Calculations on trigonal Tl₃Mg₂ZnF₉ (#164) with r2SCAN meta-GGA yield an electron effective mass mn* (density of states) of 1.1 mₑ, an effective density of states at the conduction band edge at room temperature of 2.9e+19 per cm³, an energy offset of the second conduction band from the first of 1.05 eV, a hole effective mass mp* of 1.9 mₑ, a hole density-of-states effective mass of 7.7 mₑ and an effective DOS Nv (T = 300 K) of 5.4e+20 per cm³.

Calculations on tetragonal ErMn₄Al₈ (#139) with r2SCAN meta-GGA yield a mean net atomic charge of Er from Bader analysis of 1.48 e, a mean net atomic charge of Mn from Bader analysis of -1.25 e and a mean net atomic charge of Al from Bader analysis of 0.44 e.

Calculations on monoclinic HfZrO (#14) with HSE06 hybrid DFT yield a calculated band-gap energy of 0.00 eV.

Calculations on orthorhombic Cs₂LiScAs₂ (#72) with r²SCAN+rVV10 yield a volume of 30.8 Å³/atom.

Calculations on Ni2MnAl (I4/mmm) with r2SCAN meta-GGA yield an imaginary part of the interband dielectric function at 0.5 eV of 8.1, an imaginary part of the interband dielectric function at 0.75 eV of 8.6, an imaginary part of the interband dielectric function at 1 eV of 7.2, an imaginary part of the interband dielectric function at 1.25 eV of 6.0, an imaginary part of the interband dielectric function at 1.5 eV of 8.1 and an imaginary part of the interband dielectric function at 2 eV of 12.

With r²SCAN+rVV10, we obtain for Tl3AgU2S6 (C2/m) a calculated band-gap energy of 0.00 eV.

With r²SCAN+rVV10, we obtain for monoclinic Li₃NpBr₈ (#12) a CB effective mass mn* within the layers of 4.7 mₑ, an electron effective mass mn* (density of states) of 7.0 mₑ, an effective density of states at the conduction band edge at room temperature of 4.7e+20 per cm³, an energy distance to the next-lowest conduction band with the same spin orientation of 0.00 eV, an energy offset to the CBM of the other spin channel of 0.01 eV and a hole effective mass mp* of 5.0 mₑ.

With r²SCAN+rVV10, we obtain for orthorhombic C₁₂H₈Br₂N₄Ni (#58) a Ni magnetic moment of 1.55 μ_B and a Br magnetic moment of 0.12 μ_B.

Calculations on hexagonal Zr₆CoSi₂ (#189) with r2SCAN meta-GGA yield a N_4d(EF) of Zr in states/(eV·Zr atom) of 1.25, a N_3d(EF) of Co in states/(eV·Co atom) of 1.00 and a N_3p(EF) of Si in states/(eV·Si atom) of 0.28.

With r2SCAN meta-GGA, we obtain for hexagonal MnCoGe (#189) a Mn magnetic moment of 3.39 μ_B and a Ge magnetic moment of -0.09 μ_B. In experiments on MnCoGe (hexagonal Ni2In-type, P63/mmc), the ordered moment is 2.4 μB (for Mn, NMR).

With r2SCAN meta-GGA, we obtain for orthorhombic Sc₂ZrNiCu₂Ga₃ (#38) a Vzz(Cu) of 2.96 ×10²¹ V/m², a ηQ(Cu) of 0.41, an absolute value of eQV_zz/h at the copper nucleus of 15.7 MHz and a position of the highest-frequency peak in the copper NQR spectrum of 8.08 MHz.

With r2SCAN meta-GGA, we obtain for Ag6TaF12 (R-3) a free-carrier plasma frequency of 0.38 eV, an rms electron group velocity at EF of 0.53 ×10⁵ m/s, a λ × ρ0 of 198 ×10⁻¹⁶ Ω m², a lowest Drude plasma frequency of 0.25 eV, a largest intraband plasma frequency of 0.43 eV and a figure of merit ρλ along the optimal transport axis of 155 ×10⁻¹⁶ Ω m².

With r2SCAN meta-GGA, we obtain for orthorhombic La₂Ga₃Ge (#25) a Vzz(Ge) of -6.43 ×10²¹ V/m², a ηQ(Ge) of 0.23, an absolute value of eQV_zz/h at the germanium nucleus of 30.5 MHz and a position of the highest-frequency peak in the germanium NQR spectrum of 5.05 MHz.

Calculations on tetragonal Ba₂Ag₃In₄Al (#115) with r2SCAN meta-GGA yield a dip position in the reflection spectrum of 480 nm and a reflectance R(λ_dip) of 48 %.

Calculations on Mg3AgBi (P21/m) with r2SCAN meta-GGA yield an imaginary part of the interband dielectric function at 0.5 eV of 52, an imaginary part of the interband dielectric function at 0.75 eV of 41, an imaginary part of the interband dielectric function at 1 eV of 31, an imaginary part of the interband dielectric function at 1.25 eV of 30, an imaginary part of the interband dielectric function at 1.5 eV of 26 and an imaginary part of the interband dielectric function at 2 eV of 23.

Calculations on rhombohedral Sr₃IO₆ (#148) with r2SCAN meta-GGA yield a basal-plane hole effective mass of 3.0 mₑ and a c-axis hole mass mh,c of 3.1 mₑ.

Calculations on monoclinic GaAl₂SnSe₆ (#15) with r²SCAN+rVV10 yield an energy above the convex hull of 105 meV per atom, a cohesive energy of the solid of 3.70 eV per atom, a crystallographic density Dx of 4.36 g/cc and an energy of formation including the spin-orbit interaction of -0.682 eV per atom.

Calculations on rhombohedral FrCr(SeO₄)₂ (#148) with r²SCAN+U yield a magnitude of ms(Cr) with SOC of 2.44 μ_B and a net spin magnetisation including spin-orbit coupling of 3.00 μB per formula unit.

Calculations on NbRuZn4 (F-43m) with r2SCAN meta-GGA yield a bulk modulus K of 170 GPa.

Calculations on orthorhombic Ti₃Nb₃Si₄ (#38) with r2SCAN meta-GGA yield a stiffness coefficient c11 of 291 GPa, a stiffness coefficient c12 of 116 GPa, a stiffness coefficient c13 of 112 GPa, a stiffness coefficient c22 of 354 GPa, a stiffness coefficient c23 of 98.9 GPa and a stiffness coefficient c33 of 342 GPa.

Calculations on monoclinic Cd₂ZnAsI₃ (#6) with r²SCAN+rVV10 yield an average electron effective mass of 0.18 mₑ.

Calculations on monoclinic RbOH (#11) with r2SCAN meta-GGA yield a mean net atomic charge of Rb from Bader analysis of 0.85 e, a mean net atomic charge of O from Bader analysis of -1.33 e and a mean net atomic charge of H from Bader analysis of 0.48 e.

With r²SCAN+U shifted to the HSE06 gap, we obtain for MnAl2O4 spinel (Fd-3m) a refractive index in the long-wavelength limit of 1.77, an electronic part of the relative permittivity (εel) of 3.13, a 589 nm refractive index of 1.79, an Abbe no. of 56, a direct absorption onset at α = 1 μm⁻¹ of 4.67 eV and a calculated optical absorption onset relative to Eg of 0.09 eV. Measurements on it find a refractive index of 1.848 (spinel, at 589 nm).

With r²SCAN+U, we obtain for tetragonal ordered Ba₀.₅Sr₀.₅Ni₂V₂O₈ (#120) an avg. Bader vol. (Ba) of 22.2 Å^3, an avg. Bader vol. (Sr) of 17.1 Å^3, an avg. Bader vol. (Ni) of 8.6 Å^3, an avg. Bader vol. (V) of 7.4 Å^3 and an avg. Bader vol. (O) of 13.2 Å^3.